Calculated properties

Ag3Au (Fm-3m) was studied in SCAN, where its volume equals 17.1 Å³/atom.
ordered Zn₀.₇₅Cd₀.₂₅Te (P4̄3m) was studied in PBEsol, where its volume equals 29.5 Å³/atom.
Experiment gives KZnF3 (Pm-3m) at ambient pressure a volume of 13.29 Å³/atom (diffraction). perovskite KZnF₃ (at 3 GPa) was studied in PW91, where its volume equals 13.3 Å³/atom.
In experiments on PbSb2O6 (P-31m) at ambient pressure, the volume is 14.54 Å³/atom (diffraction). Within PBEsol, rosiaite (PbSb₂O₆) (at 3 GPa) is found to have a volume of 14.2 Å³/atom.
As measured, unstrained SiO2 (P3221) has a volume of 12.56 Å³/atom (298 K, diffraction). beta-cristobalite SiO₂ (I4̄2d) (+0.75% biaxial strain in the (001) plane) was studied in PBE+D3(BJ), where its volume equals 13.6 Å³/atom.
Ru₂Cu (P3̄m1) was studied in PBEsol, where its volume equals 13.0 Å³/atom.
When unstrained CdS (F-43m) is measured, the volume is 24.81 Å³/atom (diffraction). Within PBE+D4, zinc-blende CdS (F-43m) (+2.4% uniaxial strain along [111]) is found to have a volume of 25.4 Å³/atom.
As measured, MgAl2O4 (Fd-3m) has a volume of 9.42 Å³/atom (diffraction). Within PET-OMAD-S+D3(BJ) (machine-learned potential), MgAl₂O₄ spinel is found to have a volume of 9.4 Å³/atom.
When CdTe (F-43m) at ambient pressure is measured, the volume is 34.01 Å³/atom (diffraction). wurtzite CdTe (at 6 GPa) was studied in rev-vdW-DF2, where its volume equals 32.1 Å³/atom.
Measurements on NbC (Fm-3m) at ambient pressure find a volume of 11.16 Å³/atom (diffraction). rock-salt NbC (at 6 GPa) was studied in r2SCAN, where its volume equals 11.0 Å³/atom.
When unstrained SiC (F-43m) is measured, the volume is 10.35 Å³/atom (diffraction). 3C-SiC (+3% uniaxial strain along [111]) was studied in GFN1-xTB (tight binding), where its volume equals 11.5 Å³/atom.
Zr₃CN₂ (P3̄m1) was studied in PBEsol+SOC, where its volume equals 12.1 Å³/atom.
Within PBEsol, ordered AlSb₀.₇₅As₀.₂₅ (P4̄3m) is found to have a volume of 27.6 Å³/atom.
Within r2SCAN, Rb₂PtGe₂ (P3̄m1) is found to have a volume of 42.0 Å³/atom.
AlBP₂ (P3m1) (+1% biaxial strain in the (11-20) plane) was studied in PBEsol, where its volume equals 16.0 Å³/atom.
Experiment gives HAlO2 (Pmn21) a volume of 7.05 Å³/atom (diffraction). HAlO₂ (Pmn2₁) was studied in PET-OMat-S (machine-learned potential), where its volume equals 7.3 Å³/atom.
Within LDA, CsCl-type LaIn (Pm3̄m) is found to have a volume of 28.6 Å³/atom.
Within PET-OMat-S (machine-learned potential), V₃S₂ (R32) is found to have a volume of 14.4 Å³/atom.
ZnGa₂ (Fm3̄m) was studied in PBE, where its volume equals 19.0 Å³/atom.
β1-Cu3Al (Fm-3m) was studied in PBEsol, where its volume equals 12.0 Å³/atom.
Within MACE-MPA-0 (machine-learned potential), Ba₂AlTaO₆ (Fm3̄m) is found to have a volume of 13.0 Å³/atom.
Experiment gives BaGaSiH (P3m1) a volume of 21.11 Å³/atom (diffraction). Within PET-OMAD-S (machine-learned potential), BaGaSiH (P3m1) is found to have a volume of 20.0 Å³/atom.
Experimentally, unstrained Si (Fd-3m) has a volume of 20.02 Å³/atom (298 K, diffraction). hexagonal diamond Si (P6₃/mmc) (+2% biaxial strain in the (0001) plane) was studied in SCC-DFTB (tight binding), where its volume equals 21.0 Å³/atom.
TaReMoP₃ (P6̄) was studied in PBE+rVV10L, where its volume equals 14.7 Å³/atom.